DFT results

| Crystal | Symmetry | System | Theory | Remark | Result | expt. |
|---|---|---|---|---|---|---|
| W3Mo2Si10 | C2/m | +0.5% [001] uniaxial strain | GGA-PBEsol | - | maximum first-shell Si–neighbour separation r_max 2.632 Å; mean transverse strain ε_trans -0.092 % | - |
| CsSnClIBr | P4/mmm | -2.4% [100] uniaxial strain | PET-OMAD-S (machine-learned potential) | - | E_strain 3.602 meV per atom; uniaxial tensile stress (negative in compression) -1.280 GPa | - |
| BaCdF4 | R-3m | - | PET-MAD-S 1.6 (machine-learned potential) | - | K0 76 GPa | - |
| cubic perovskite SrSnO3 | - | - | GGA-PBEsol | doubtful | frequency of the lowest Γ-point optical mode (negative values denote imaginary frequencies) 48.37 cm⁻¹ | - |
| HfTi3CN3 | Amm2 | - | GGA-PBEsol | - | electronic density of states near the Fermi level (within about 0.2 eV) 0.337 states/eV per atom | - |
| Mg2CrBiO6 | Cmcm | - | PBE+U | - | mean atomic volume 14 A^3/atom | - |
| zinc-blende BP | - | -1% [110] uniaxial strain | GW (G0W0@PBEsol) | - | computed VBM–CBM gap 1.8 eV | unstrained BP (F-43m): band gap 2.1 eV |
| InGa2P3 | C2221 | constrained to the InGa2As3 lattice | GGA-PBEsol | - | mean nearest-neighbour distance 2.484 Å; average P-site bond length (4 nearest neighbors) 2.515 Å | - |
| Ta3Mn3Sb2 | Pmm2 | - | GGA-PBE | - | mean atomic volume 17 A^3/atom | - |
| MgO | Fm-3m | - | GGA-PBE | - | K0 152 GPa | bulk modulus 167 GPa (300 K) |
| WTiV2O8 | C2/m | +4.5% [100] uniaxial strain | GGA-PBE | - | electronic density of states near the Fermi level (within about 0.4 eV) 0.503 states/eV per atom; spin polarisation near the Fermi level 71.84 %; largest local magnetic moment (spin contribution) 1.508 Bohr magnetons; E_strain 9.951 meV per atom; uniaxial tensile stress (negative in compression) 7.115 GPa | - |
| NbCrCN | P3m1 | (11-20) plane strained biaxially by +2% | WC | - | electronic density of states near the Fermi level (within about 0.2 eV) 0.204 states/eV per atom | - |
| TiC | P63/mmc | - | GGA-PBEsol | - | mean atomic volume 12 A^3/atom | TiC (Fm-3m): volume 10.13 Å³/atom (diffraction) |
| BaCaTi2O6 | Fm-3m | +2.4% biaxial strain in the (001) plane | GGA-PBEsol | - | hole effective mass (harmonic mean over directions) 1.130 m0; E_strain 14.49 meV per atom; mean in-plane stress (negative in compression) 7.946 GPa | - |
| RuPtCu2Al8 | C2 | - | GGA-PBEsol | doubtful: it includes the strain energy of another functional's geometry | ΔHf -0.4 eV/atom | - |
| NbWO5 | Amm2 | - | GGA-PBE | - | mean atomic volume 14 A^3/atom | - |
| Cu3Sn | P-6m2 | - | PBEsol+D3 | doubtful | avg. Fermi velocity vF 7.489 10⁵ m/s | - |
| FeNi3B2 | Fmm2 | - | PET-OMat-S (machine-learned potential) | not the ground state | mean atomic volume 9 A^3/atom | - |
| rutile-type WO2 | - | - | LDA | - | length of lattice vector a 4.938 Å; c lattice constant 2.666 Å; density 11.03 g/cm³; mean nearest-neighbour distance 1.957 Å; shortest W nearest-neighbour distance 1.957 Å; maximum first-shell W–neighbour separation r_max 2.033 Å | WO2 (MoO2 type, monoclinic, P21/c): density 10.82 g/cm³ (X-ray) |
| Ta3Ti2V2C7 | R-3m | - | r²SCAN | doubtful: it includes the strain energy of another functional's geometry | ΔHf -0.8 eV/atom | - |
| tetragonal ZnF2 | - | - | PET-OMAD-S (machine-learned potential) | - | frequency of the lowest Γ-point optical mode (negative values denote imaginary frequencies) -41.86 cm⁻¹ | - |
| MgCo6P4 | P-6m2 | +2% [0001] uniaxial strain | r²SCAN | - | length of lattice vector a 6.461 Å; c lattice constant 3.403 Å; density 6.773 g/cm³; mean nearest-neighbour distance 2.243 Å; shortest Mg nearest-neighbour distance 2.688 Å; maximum first-shell Mg–neighbour separation r_max 2.811 Å | unstrained MgCo6P4 (P-6m2): a = 6.609, c = 3.38 Å (diffraction) |
| CsCl-type RuAl | - | constrained to the RuSi lattice | r²SCAN | - | K0 298 GPa | unstrained RuAl (Pm-3m): bulk modulus 208 GPa |
| Cr2OTeI2 | Pmm2 | - | GGA-PBE | doubtful: it includes the strain energy of another functional's geometry | ΔHf -0.5 eV/atom | - |